Calculated properties

Calculations on HgIn14Se14 in R3 with r²SCAN+rVV10 yield a V/N of 30.4 Å^3/atom.
Calculations on tetragonal zinc tin diarsenide (ZnSnAs₂) in P-4m2 with r²SCAN+rVV10 yield a V/N of 24.9 Å^3/atom. Experimentally, ZnSnAs2 (I-42d) has a volume of 25.04 Å³/atom (diffraction).
With r²SCAN+rVV10, we obtain for monoclinic CuHg₆Zn₈CmSe₈S₈ in Cm a V/N of 23.7 Å^3/atom.
With r²SCAN, we obtain for trigonal Zn₄Er₃Si₄ in P-3m1 a V/N of 18.9 Å^3/atom.
With r²SCAN, we obtain for cubic AlCu₁₂ in Im-3 a V/N of 12.0 Å^3/atom.
Calculations on tetragonal Ir₂TiHf in P4/mmm with r²SCAN yield a V/N of 16.1 Å^3/atom.
Calculations on tetragonal MgP₂H₄ in I-42d with HSE06 yield a V/N of 22.1 Å^3/atom.
With HSE06, we obtain for cubic SnCuNiMg in F-43m a V/N of 15.1 Å^3/atom.